Simulation summary

formula, space group, system, method, remark, "theoretical smallest direct band-gap energy E_g,dir [eV]", experiment
KSbSe2, P-1, -, revPBE+D3, -, 1.38, -
VOCl, Pmmn, on the r2SCAN+U+rVV10 structure, CAM-B3LYP, -, 6.64, band gap 2.0 eV
Ba3ThSe7, Imm2, on the r2SCAN+rVV10 structure, HSE06 with spin-orbit coupling, -, 1.73, -
macedonite (PbTiO3), -, using the r²SCAN-relaxed structure, B3LYP, it relaxed far from the starting structure, 4.52, -
orthorhombic Al2W3O12, -, -, r²SCAN0, -, 7.45, -
orthorhombic LiCuVO4, -, -, PBE0, -, 4.40, "optical gap 2.15 eV (single crystal, along b, ellipsometry on cooling)"
MgAgAs-type ErPdSb, -, -, PBE+D3, 4f levels left out, 0.94, -
YAlO3, Pnma, -, GGA-PBEsol, -, 5.69, -
chalcopyrite ZnSiP2, -, -, PBE0, -, 2.67, "smallest direct gap 2.96 eV (chalcopyrite, 298 K, at Gamma)"
CsGeB3O7, Pna21, using the r²SCAN-relaxed structure, LC-ωPBE, -, 12.48, band gap 5.76 eV
NdFeO3, Pnma, -, revPBE+D3, 4f levels left out, 0.70, optical gap 2.06 eV (orthorhombic)
Rh2O3, R-3c, -, BLYP, -, 0.82, "Rh2O3 (III, Pbca): band gap 1.2 eV"
cubic TiBr4, -, -, HSE, -, 4.14, -
perite (PbBiO2Cl), -, using the r²SCAN-relaxed structure, DD-r²SCANH with spin-orbit coupling, -, 3.55, "optical gap 2.45 eV (at an unstated temperature, by diffuse reflectance, on a powder)"
natrotantite (Na2Ta4O11), -, -, HSEsol, -, 5.21, "smallest direct gap 4.5 eV (powder, UV-vis diffuse reflectance)"
δ-Y2S3, -, using the r²SCAN-relaxed structure, G₀W₀@HSE06, -, 3.07, band gap 2.58 eV (monoclinic)
β-CdTeO3, -, using the r²SCAN-relaxed structure, r²SCAN0, -, 4.93, -
anti-ReO3 Cu3N, -, -, MS2, -, 0.66, "Cu3N (Pm-3m): smallest direct gap 2.15 eV (film, direct, activated reactive evaporation)"
RbCuZrS3, Cmcm, using the r²SCAN-relaxed structure, HISS, -, 1.88, band gap 1.44 eV (diffuse reflectance)
calcite-type GaBO3, -, -, HSE, -, 6.20, -
CaWO4, I41/a, on the r2SCAN structure, mBJ, -, 5.21, -
Ba2TbNbO6, I4/m, -, B3LYP, 4f levels left out, 4.91, -
2H-WSe2, P63/mmc, on the r2SCAN+rVV10 structure, G₀W₀@r²SCAN, -, 1.93, "smallest direct gap 1.62 eV (300 K, piezoreflectance)"
Li2BeF4, R-3, -, B3LYP, -, 10.18, -
NbF5, C2/m, -, MS2, -, 5.32, -
huntite-type GdFe3(BO3)4, -, -, HSE06+D3, -, 3.83, -
gamma-CuI, F-43m, -, B3LYP, -, 2.74, "band gap 3.12 eV (γ, zincblende, direct)"
kieserite-type FeSO4·H2O, -, -, r²SCAN0, -, 5.74, -
RuIn3, P42/mnm, using the r²SCAN-relaxed structure, CAM-B3LYP, -, 3.21, -
orthorhombic BaZn2As2, -, -, PBE0, -, 1.42, -
beta-Ag2MoO4, -, using the r²SCAN-relaxed structure, mBJ, -, 2.95, "optical gap 3.38 eV (the highest of five samples, the lowest being 3.30 eV, at an unstated temperature, by diffuse reflectance, on a powder)"
cubic BaZrO3, Pm-3m, on the r2SCAN structure, LC-ωPBE, -, 10.39, "smallest direct gap 4.89 eV (cubic perovskite, UV-visible transmittance)"